Computed values

Within r2SCAN meta-GGA, the (110) surface of BaSrSi4 (C2221) (20.0 Å film) is found to have an electron affinity (EA) of 3.3 eV.

A sheet of GeSSe (P3m1) (1 layer) was studied in PBEsol+D3(BJ) (remark: doubtful), where its electron affinity (EA) equals 5.9 eV.

Within WC, zinc-blende BiGa(110) surface (thickness t = 9.1 Å) is found to have an electron affinity (EA) of 3.8 eV.

The (11-20) surface of YScAl2N4 (R-3m) (6.2 Å film) was studied in DFT (PBE), where its electron affinity (EA) equals 2.1 eV.

Within PBE0@PBE, a (001) film of SiO2 (about 9 Å thick, with selenium in place of the outermost oxygen) is found to have an electron affinity (EA) of 3.3 eV.

The (10-10) surface of Pb4S3Se (R-3m) (4.9 Å film) was studied in DFT (PBE), where its electron affinity (EA) equals 3.4 eV.

Within HSE06@PBE, a sheet of 2H-WS2 (N = 4 layers) is found to have an electron affinity (EA) of 3.7 eV. In the lab, WS2 (R3m) shows an electron affinity of 3.62 eV (film, 1 layer, inverse photoemission with UPS).

A neutral Se vacancy (next to 1 Hf and 2 Zr) in a sheet of ZrHf2S3Se3 (supercell size: 27 atoms) was studied in HSE06 hybrid DFT (remark: doubtful: the k-mesh, or the interpolation on it, may be too coarse), where its electron affinity (EA) equals 4.7 eV.

Within r2SCAN meta-GGA, the (001) surface of MgSiO3 (C2/m) (22.2 Å film) is found to have an electron affinity (EA) of 2.8 eV.

wurtzite GaAs(10-10) surface (P63mc, #186) (thickness t = 10.4 Å) was studied in HSE06@PBE, where its electron affinity (EA) equals 3.6 eV. Experimentally, GaAs (F-43m) has an electron affinity of 4.07 eV (p-type).

orthorhombic Bi2Se3(100) surface (Pnma, #62) (thickness t = 5.8 Å) was studied in DFT (PBE), where its electron affinity (EA) equals 4.5 eV.

A sheet of hexagonal GaS (N = 4 layers) was studied in r2SCAN meta-GGA, where its electron affinity (EA) equals 3.9 eV.

Within HSE06@PBE, neutral Te on the Ge site in a sheet of GeSb2Te4 (supercell size: 28 atoms) (remark: doubtful) is found to have an electron affinity (EA) of 3.9 eV.

A sheet of indium gallium selenide In5GaSe6 was studied in DFT (PBEsol) (remark: doubtful), where its electron affinity (EA) equals 4.3 eV.

Within PBE+D4, a (10-10)-oriented surface of zinc telluride ZnTe (P63mc, #186) (thickness t = 12.4 Å) is found to have an electron affinity (EA) of 3.8 eV. When ZnTe (F-43m) is measured, the electron affinity is 3.5 eV (300 K).

A sheet of 1T-HfSe2 (N = 4 layers) was studied in DFT (PBE), where its electron affinity (EA) equals 5.1 eV.

Within PBE+D3(BJ), a sheet of rhombohedral MoS2 (N = 4 layers) (remark: doubtful) is found to have an electron affinity (EA) of 4.4 eV. As measured, MoS2 (P63/mmc) has an electron affinity of 4 eV.

Within DFT-LDA, MgCO3(110) surface (Pnma, #62) (thickness t = 9.4 Å) is found to have an electron affinity (EA) of 3.1 eV.

The (110) surface of beta-Y2Si2O7 (C2/m) (10.8 Å film) was studied in DFT-LDA, where its electron affinity (EA) equals 2.6 eV.

Within PBE+rVV10L, a sheet of Bi2Sb2Se3Te3 (Pm, #6) (N = 2 layers) (remark: doubtful) is found to have an electron affinity (EA) of 4.4 eV.

LaTeF(100) surface (P4/nmm, #129) (thickness t = 4.3 Å) was studied in PBE+D3(BJ), where its electron affinity (EA) equals 3.4 eV.

Within DFT (PBEsol), a (110)-oriented surface of argutite (GeO2) (thickness t = 12.7 Å) is found to have an electron affinity (EA) of 6.7 eV.

Within PBE+rVV10L, a sheet of As2Se3 (C2/m) (1 layer) is found to have an electron affinity (EA) of 4.4 eV.

A (10-10) film of zinc oxide ZnO (about 11 Å thick, with magnesium in place of the outermost zinc) was studied in DFT (PBE), where its electron affinity (EA) equals 3.9 eV.